Computed values

hexagonal indium monotelluride (P63/mmc, #194)
functional: DFT-LDA
mean atomic volume: 34.2 Å³/atom
experiment: InTe (Fm-3m): volume = 29.22 Å³/atom (diffraction)

Cu2InScO4 (P-3m1)
functional: MACE-MPA-0 (machine-learned potential)
mean atomic volume: 13.7 Å³/atom